Calculated properties

Na3CuO3 in P42/mnm, -1.5% biaxial strain in the (110) plane
functional: SevenNet-0 (machine-learned potential)
energy difference ΔE with respect to the unstrained lattice: 2.287 meV atom⁻¹
direction-averaged in-plane stress σ_ip (positive for tension): -1.836 GPa

CsCl-type CoSi in Pm-3m
functional: SevenNet-0 (machine-learned potential)
mean atomic volume: 10.8 Å³ per atom

trigonal ScAlTe₃ in #156
functional: r2SCAN+SOC
harmonic average of the effective mass of holes over crystal directions: 0.593 m0

tetragonal CaHBr (calcium hydride bromide) in #129
functional: HSE06
theoretical energy gap: 5.05 eV

cubic ordered Ba₀.₅Sr₀.₅VO₃ in #225
functional: PBE
remark: doubtful: it includes the strain energy of another functional's geometry
formation energy per atom: -2.84 eV/atom

Ta4WVC6 in P3m1, -3.6% biaxial strain in the (0001) plane, other dimensions held
functional: PBEsol
near-Fermi-level density of states (DOS, window half-width ≈ 0.4 eV): 0.353 states/eV per atom

orthorhombic HfScB₂ in #26
functional: PET-MAD-S 1.6 (machine-learned potential)
remark: without LO-TO splitting
ω_max(Γ): 651 cm-1

parascandolaite (potassium magnesium fluoride), +1% equibiaxial strain in (110), other strain components zero
functional: SevenNet-l3i5+D3(BJ) (machine-learned potential)
energy difference ΔE with respect to the unstrained lattice: 1.354 meV atom⁻¹
direction-averaged in-plane stress σ_ip (positive for tension): 1.632 GPa

cubic Cu₄OsN₄ in #215
functional: PBE
remark: doubtful: it includes the strain energy of another functional's geometry
formation energy per atom: 0.68 eV/atom

orthorhombic CaNi₂O₄ in #63
functional: PBE
mean atomic volume: 10.2 Å³ per atom

cubic Cs₂KGaF₆ in #225
functional: PBE
density: 4.213 g/cm^3
average nearest-neighbor distance: 2.283 Å
unit-cell parameter a: 9.167 Å
mean K-site bond distance (CN = 6): 2.628 Å

trigonal Al₃NPAs in #156, +2% equibiaxial strain in (0001), other strain components zero
functional: PBEsol
average nearest-neighbor distance: 2.175 Å
shortest As nearest-neighbour distance: 2.387 Å
d_max from As to its first coordination shell: 2.456 Å

monoclinic PdNi₃Ge₂Si₂ in #6
functional: PBE
formation energy per atom: -0.39 eV/atom

cubic Mg₄TiSiO₈ in #216
functional: PBEsol
single-crystal elastic constant C44: 101.0 GPa
Poisson's ratio ν_H in the Hill approximation: 0.266
v_L (polycrystal): 9.018 km s⁻¹
isotropic aggregate V_S: 5.091 km s⁻¹
Θ_D (elastic): 783.0 K

rhombohedral MnCo₃ in #166, (0001) in-plane biaxial strain of -1.5%
functional: r²SCAN
mean atomic volume: 11.3 Å³ per atom

trigonal Hg₃Zn₃TeS₂Se₃ in #157
functional: LDA
theoretical smallest direct gap: 0.217 eV

Cs4InNbBr12 in R-3m
functional: PET-MAD-S 1.6 (machine-learned potential)
remark: without LO-TO splitting
ω_max(Γ): 256 cm-1

monoclinic Ni₃CdGe₄O₈ in #6
functional: HSE06
remark: not the ground state
max. atomic spin moment m_s: 1.688 μB

wurtzite aluminum arsenide
functional: PBEsol
mean atomic volume: 22.8 Å³ per atom
lab value: AlAs (F-43m): volume 22.67 Å³/atom (diffraction)

orthorhombic Co₄Ni₃Cu in #47, uniaxial [010] strain of +3%
functional: PBEsol
near-Fermi-level density of states (DOS, window half-width ≈ 0.2 eV): 1.103 states/eV per atom
spin polarization P close to the Fermi level: -71.11 %
max. atomic spin moment m_s: 1.713 μB

wolframite nickel tungstate, ferromagnetic (100) planes stacked antiferromagnetically
functional: r²SCAN
mean atomic volume: 10.6 Å³ per atom
lab value: NiWO4 (P2/c): volume 10.65 Å³/atom (diffraction)

orthorhombic Cs₂PbO₃ in #63, (001) in-plane biaxial strain of +1%
functional: PBEsol
theoretical energy gap: 1.55 eV

orthorhombic TaSbO₅ in #47
functional: LDA
remark: doubtful: it includes the strain energy of another functional's geometry
formation energy per atom: -2.34 eV/atom

Ca2H3PO6 in P-62m, +1.2% uniaxial strain along [0001]
functional: r²SCAN
mean atomic volume: 10.5 Å³ per atom